crystal  space group  case  functional  remark  result  experiment
ScSrSb  P4/nmm  Ti<sub>Sc</sub> defect, 1 of 8 replaced  mBEEF  -  density of states N(E) averaged over approximately E<sub>F</sub> ± 0.4 eV 0.683 states/eV per atom; near-E<sub>F</sub> spin polarization 14.60 %; M<sub>tot</sub> per cell 1.03 μ_B; largest local magnetic moment (spin contribution) 1.609 μ_B  -
Zn<sub>3</sub>BeSe<sub>4</sub>  I-42m  (100) slab, t<sub>film</sub> = 13.8 Å  DFT-PBEsol  -  γ<sub>surf</sub> 1.14 J m⁻²  -
Ni2Se3  R-3c  (0001) surface, 10.4 Å film  DFT-PBEsol  -  workfunction 5.05 eV  -
Rh2Ga5  P-1  neutral Ga vacancy (9-fold site), 28-atom cell  mBEEF  -  density of states N(E) averaged over approximately E<sub>F</sub> ± 0.4 eV 0.279 states/eV per atom  -
ZnRh<sub>2</sub>B  P2<sub>1</sub>/m  neutral v<sub>B</sub> defect, cell size N<sub>atoms</sub> = 32  DFT (r2SCAN)  -  average outward movement of the atoms coordinating the defect site 0.014 Å; maximum host-atom displacement 0.085 Å  -
AlPd<sub>3</sub>Sc<sub>2</sub>  P-3m1  -  DFT (r2SCAN)  -  unit-cell parameter a 4.546 Å; lattice parameter c 11.13 Å  -
AlAu<sub>2</sub>Mn  P4/mmm  neutral v<sub>Au</sub> defect, cell size N<sub>atoms</sub> = 32  DFT-PBEsol  not the ground state  density of states N(E) averaged over approximately E<sub>F</sub> ± 0.4 eV 0.566 states/eV per atom; near-E<sub>F</sub> spin polarization -38.75 %; M<sub>tot</sub> per cell 29.84 μ_B; largest local magnetic moment (spin contribution) 3.740 μ_B  -
Y4Ga2N  I4/mmm  (001) surface, 7.4 Å film  PET-OMat-S (machine-learned potential)  -  γ<sub>surf</sub> 0.56 J m⁻²  -
Fe<sub>3</sub>Si<sub>4</sub>  C2/m  (001) slab, t<sub>film</sub> = 4.4 Å  hybrid DFT (HSE06)  doubtful  workfunction 4.17 eV  -
dicopper trioxide  Fdd2  (010) slab, t<sub>film</sub> = 5.9 Å  hybrid DFT (HSE06)  -  theoretical smallest valence-to-conduction band gap at the same k-point 1.619 eV  -
Pd<sub>4</sub>ZrCa<sub>3</sub>  P4/mmm  (110) slab, t<sub>film</sub> = 12.0 Å  DFT-PBEsol  doubtful  density of states N(E) averaged over approximately E<sub>F</sub> ± 0.2 eV 0.554 states/eV per atom  -
GaNiAg<sub>2</sub>F<sub>8</sub>  Cmmm  (010) slab, t<sub>film</sub> = 3.7 Å  DFT (r2SCAN)  -  theoretical VBM–CBM gap 0.00 eV  -
Hf$_2$WIrO$_8$  Cmm2  (100) surface plane, 10.2 Å film  hybrid DFT (HSE06)  doubtful: it includes the strain energy of another functional's geometry  γ<sub>surf</sub> 1.86 J m⁻²  -
MnZr<sub>4</sub>  I4/m  (100) slab, t<sub>film</sub> = 11.7 Å  MACE-MPA-0 (machine-learned potential)  -  γ<sub>surf</sub> 1.70 J m⁻²  -
Ga<sub>2</sub>InScO<sub>6</sub>  Cm  neutral v<sub>Ga</sub> defect (4-fold site), 30-atom host supercell, chemical potentials taken from the elemental phases  hybrid DFT (HSE06)  -  formation enthalpy 9.39 eV  -
Sn5S6  C2/m  (010) surface, 11.2 Å film  DFT (r2SCAN)  -  ionization potential 5.08 eV  -
Cr<sub>5</sub>Ba<sub>5</sub>O<sub>14</sub>  P-3m1  -  DFT (r2SCAN)  not the ground state  largest local magnetic moment (spin contribution) 2.387 μ_B  ordered moment 1.4 μB (5-layer polytype, for Cr, 5 K, neutron powder diffraction)
4H-germanium  P6<sub>3</sub>/mmc  Br<sub>Ge</sub> defect (site 2 of 2), 1 of 32 replaced  BLYP  doubtful: it includes the strain energy of another functional's geometry  energy of substitution 0.88 eV  -
RbTlCdSe2  C2/m  -  HISS  -  theoretical smallest valence-to-conduction band gap at the same k-point 2.596 eV; hole effective mass (harmonic mean over directions) 1.012 m_e  -
CuScGe  P-62m  (10-10) slab, t<sub>film</sub> = 22.3 Å  r²SCAN+SOC  doubtful: it includes the strain energy of another functional's geometry  γ<sub>surf</sub> 1.79 J m⁻²  -
chalcopyrite copper aluminium diselenide  -  As<sub>Cu</sub> defect, 1 of 10 replaced  PBEsol+D3(BJ)  doubtful: it includes the strain energy of another functional's geometry  energy of substitution 1.95 eV  -
Al<sub>2</sub>Rh<sub>3</sub>W  P4/mmm  -  DFT-PBEsol  -  theoretical VBM–CBM gap 0.00 eV  -
InAuBa<sub>2</sub>O<sub>4</sub>  P4/mmm  Hg<sub>Au</sub> defect, 1 of 4 replaced  mBJ  -  M<sub>tot</sub> per cell 1 μ_B; largest local magnetic moment (spin contribution) 0.238 μ_B  -
ZrCo<sub>2</sub>Si<sub>2</sub>  I4/mmm  -  DFT (r2SCAN)  -  density of states N(E) averaged over approximately E<sub>F</sub> ± 0.4 eV 0.490 states/eV per atom  -